Calculated properties

With PBEsol, we obtain for Fe2B (space group I4/mcm, no. 140) (under biaxial strain of +2.4% in the (001) plane) a volume of 9 Å³ per atom. In the lab, unstrained Fe2B (I4/mcm) shows a volume of 9.24 Å³/atom (diffraction).